With SevenNet-l3i5 (machine-learned potential), we obtain for Hf3PO (Cmcm) a bulk modulus of 172 GPa. Calculations on La2Y2O4I3Br (I4mm, No. 107) (with the lattice vectors of La2Bi2O4I3Br) with evGW0@PBEsol yield a computed minimum direct energy gap of 5.579 eV. Calculations on YRu3AlAs (P-6m2, No. 187) with DFT-PBEsol yield an average volume per atom of 16.5 Å³ per atom. With HSEsol, we obtain for AuCl3 (P21/c) (-1.5% uniaxial strain along [100], other dimensions held) a computed minimum direct energy gap of 2.639 eV. Calculations on CsRbLi2Br4 (Imm2, No. 44) with DFT-HSE06 yield a computed minimum direct energy gap of 5.317 eV. With r²SCAN+D4, we obtain for Sb3Te4 (R-3m, No. 166) a DOS within ~0.2 eV of EF of 0.491 states/eV per atom. Calculations on beta-tetrathiafulvalene (C6H4S4) (at p = 2 GPa) with DD-r²SCANH yield a computed minimum direct energy gap of 3.122 eV. Calculations on MgZnSn2P4O16 (C2/m, No. 12) (-1.5% biaxial strain parallel to (001)) with MACE-MPA-0 (machine-learned potential) yield an average volume per atom of 11.9 Å³ per atom. Calculations on CrV2WN4 (P-6m2) (+3% uniaxial strain along [0001], other dimensions held) with PBEsol+DMFT yield a largest local d moment surviving at long times in the paramagnet of 0.719 Bohr magnetons, a maximum instantaneous local moment of a d shell of 2.071 Bohr magnetons and a QP mass enhancement of 1.425. With DFT-r2SCAN, we obtain for Fe5MnPd4 (Cmmm, No. 65) a net spin moment of 2.03 μ_B/atom. Calculations on Ni2AuAgIn2 (Amm2) with MACE-MPA-0 (machine-learned potential) yield a ΔEf of -0.08 eV atom⁻¹. Calculations on Sc3PtNi2 (P4/mmm) with DFT-HSE06 yield a DOS within ~0.2 eV of EF of 0.482 states/eV per atom, a Hill-averaged shear modulus GH of 52.73 GPa, a polycrystalline Young's modulus (Hill) of 138.4 GPa, a C11 of 193.2 GPa, a C12 of 78.14 GPa and a C13 of 89.66 GPa. Calculations on AgAlO2 (P63/mmc, No. 194) (+2.4% biaxial strain parallel to (11-20)) with DFT (LDA) yield an average volume per atom of 11.1 Å³ per atom. Experimentally, unstrained AgAlO2 (P63/mmc) has a volume of 11.09 Å³/atom (diffraction). With TM, we obtain for LaInS2 (R-3m) a conduction-band effective mass of 1.13 m₀. With DFT (LDA), we obtain for C9H7Bi3 (P-1, No. 2) a DOS within ~0.4 eV of EF of 0.135 states/eV per atom. With DFT-HSE06, we obtain for Ti2TeSe (P-6m2) a DOS within ~0.2 eV of EF of 0.380 states/eV per atom and a Fermi-surface average of vF of 3.249 10⁵ m/s. Calculations on TmCuGe (P63mc, No. 186) (uniaxial strain ε = -2.4% along [11-20]) with DFT-PBEsol yield a DOS within ~0.2 eV of EF of 2.851 states/eV per atom, a DOS spin polarization near EF of -85.15 %, a largest local spin magnetic moment μ_spin of 1.456 Bohr magnetons, a strain energy per atom of 4.394 meV per atom and a uniaxial stress (tension positive) of -3.206 GPa. Calculations on TaTiV5Pd (Immm, No. 71) with DFT-PBEsol yield an average volume per atom of 14.0 Å³ per atom. With DFT-PBEsol, we obtain for MnMoIr6 (P-6m2, No. 187) (spin spiral, turn angle 120°) a largest local spin magnetic moment μ_spin of 2.389 Bohr magnetons and an energy relative to the solution from a ferromagnetic initial guess of 86.21 meV per Mn atom. With SevenNet-0 (machine-learned potential), we obtain for Sc3Pt2Ga (Immm) a ΔEf of -1.08 eV atom⁻¹. With rev-vdW-DF2, we obtain for Ti3VS3Se5 (P3m1, No. 156) a net spin moment of 0.06 μ_B/atom. Calculations on Ge3Se2S (Amm2, No. 38) (+1.6% biaxial strain parallel to (001)) with vdW-DF-C09 yield a DOS within ~0.2 eV of EF of 0.067 states/eV per atom. Calculations on Ag2AlGaO4 (P2/m, No. 10) with DFT-r2SCAN yield a conduction-band effective mass of 0.42 m₀. With PET-OMat-S (machine-learned potential), we obtain for KZnCoH6 (P312, No. 149) (at p = 10 GPa) (remark: doubtful: it relaxed to a cell whose proportions differ from the given one's by over 8%) an average volume per atom of 8.4 Å³ per atom.